First-principles data

According to DFT-LDA, In$_{4}$GaAl$_{2}$Sb$_{7}$ [R3m, No. 160] has an average volume per atom of 31.7 Å^3/atom.
According to GGA-PBEsol, Sn3Ge3P5N3 [P-6] has an average volume per atom of 19.6 Å^3/atom.
According to SevenNet-l3i5 (machine-learned potential), body-centered tetragonal zinc(II) oxide (under an applied pressure of 3 GPa) has an average volume per atom of 12.7 Å^3/atom. Measurements on ZnO (P63mc) at ambient pressure find a volume of 11.80 Å³/atom (diffraction).
At the r2SCAN+rVV10 level, BaPbHf$_{2}$O$_{6}$ [P4/mmm, No. 123] (under an applied pressure of 5 GPa) shows an average volume per atom of 13.9 Å^3/atom.
At the r2SCAN meta-GGA level, In$_{2}$Ga$_{2}$SeTe$_{3}$ [Fmm2, No. 42] (biaxial ε$_{∥}$ = -1.5%, (100) plane) shows an average volume per atom of 29.4 Å^3/atom.
According to DFT-LDA, Hf$_{2}$ZrTiS$_{8}$ [P$\bar{4}$2m, No. 111] has an average volume per atom of 18.9 Å^3/atom.
According to GGA-PBEsol, NbTi$_{3}$Si$_{2}$Ge$_{2}$ [Pmmm, No. 47] (under an applied pressure of 2.5 GPa) has an average volume per atom of 14.9 Å^3/atom.
According to GGA-PBEsol, CdZn$_{3}$Se$_{4}$ [Amm2, No. 38] has an average volume per atom of 25.1 Å^3/atom.
At the PET-OMAD-S (machine-learned potential) level, Sc2ZnSi [P4/mmm] (at 1.5 GPa) (remark: doubtful: it relaxed to a cell whose proportions differ from the given one's by over 8%) shows an average volume per atom of 17.1 Å^3/atom.
At the GGA-PBE level, In$_{2}$PAs [R3m, No. 160] shows an average volume per atom of 28.0 Å^3/atom.
According to SevenNet-0 (machine-learned potential), rutile-type cobalt difluoride has an average volume per atom of 12.1 Å^3/atom. As measured, it has a volume of 11.69 Å³/atom (diffraction).
At the PET-OMat-S (machine-learned potential) level, CrAl$_{3}$O$_{6}$ [R3, No. 146] (under an applied pressure of 6 GPa) shows an average volume per atom of 8.9 Å^3/atom.
According to GGA-PBE, Ge$_{5}$C [Imm2, No. 44] has an average volume per atom of 19.5 Å^3/atom.
At the MEAM (force field) level, LiMg$_{2}$ [P$\bar{6}$m2, No. 187] shows an average volume per atom of 21.7 Å^3/atom.
According to PET-OMat-S+D3(BJ) (machine-learned potential), Mg$_{2}$HfGeO$_{6}$ [R3, No. 146] (biaxial ε$_{∥}$ = +0.75%, (0001) plane) has an average volume per atom of 10.7 Å^3/atom.
According to MACE-MPA-0 (machine-learned potential), α-cristobalite germanium oxide [P4$_{1}$2$_{1}$2, No. 92] has an average volume per atom of 16.1 Å^3/atom. Experiment gives GeO2 (P42/mnm) a volume of 9.26 Å³/atom (diffraction).
According to SevenNet-0 (machine-learned potential), Ba$_{3}$ZrTi$_{2}$Se$_{9}$ [P4mm, No. 99] (biaxial ε$_{∥}$ = +2.4%, (100) plane) has an average volume per atom of 28.6 Å^3/atom.
According to MACE-MPA-0 (machine-learned potential), FeIr$_{6}$Pd [P4/mmm, No. 123] has an average volume per atom of 14.3 Å^3/atom.
At the MACE-MPA-0 (machine-learned potential) level, YSc$_{2}$InN$_{4}$ [R$\bar{3}$m, No. 166] shows an average volume per atom of 12.7 Å^3/atom.
At the SevenNet-0 (machine-learned potential) level, FePtNi$_{2}$ [Pmm2, No. 25] (biaxial ε$_{∥}$ = -3%, (001) plane) shows an average volume per atom of 12.2 Å^3/atom.
At the r2SCAN meta-GGA level, TaCrAlC [P$\bar{3}$m1, No. 164] (under an applied pressure of 20 GPa) shows an average volume per atom of 11.7 Å^3/atom.
At the GGA-PBEsol level, ScAlP$_{2}$ [P4/mmm, No. 123] shows an average volume per atom of 17.3 Å^3/atom.
According to GGA-PBE, Mn6AlGaC2 [Fm-3m] (+1.6% uniaxial strain along [111]) has an average volume per atom of 11.2 Å^3/atom.
According to GGA-PBE, MgSbF$_{5}$ [P2$_{1}$/c, No. 14] has an average volume per atom of 14.4 Å^3/atom.
At the GGA-PBE level, GeCSe$_{4}$ [C2, No. 5] shows an average volume per atom of 27.1 Å^3/atom.
At the GGA-PBE level, In$_{6}$AlAs$_{4}$Sb$_{3}$ [R3m, No. 160] shows an average volume per atom of 31.6 Å^3/atom.
According to DFT-LDA, K$_{2}$SeBr$_{6}$ (potassium hexabromoselenate(IV)) [Fm$\bar{3}$m, No. 225] (+1% strain applied along the [110] axis) has an average volume per atom of 29.1 Å^3/atom. As measured, unstrained K2SeBr6 (Fm-3m) has a volume of 30.91 Å³/atom (diffraction).
According to r2SCAN meta-GGA, ScInN$_{2}$ [P3m1, No. 156] has an average volume per atom of 12.1 Å^3/atom.
According to GGA-PBEsol, Ni$_{2}$Cu$_{3}$Al$_{3}$ [C2/m, No. 12] (biaxial ε$_{∥}$ = +3%, (010) plane) has an average volume per atom of 12.7 Å^3/atom.
According to MACE-MPA-0 (machine-learned potential), LaTiAl2O6 [I-42m] has an average volume per atom of 10.3 Å^3/atom.
According to GGA-PBE, Cd$_{3}$STe$_{2}$ [I$\bar{4}$m2, No. 119] has an average volume per atom of 32.3 Å^3/atom.
According to GGA-PBEsol, Cu3Se2 [P-421m] (+2.25% biaxial strain in the (001) plane) has an average volume per atom of 17.1 Å^3/atom. Measurements on unstrained Cu3Se2 (P-421m) find a volume of 17.56 Å³/atom (diffraction).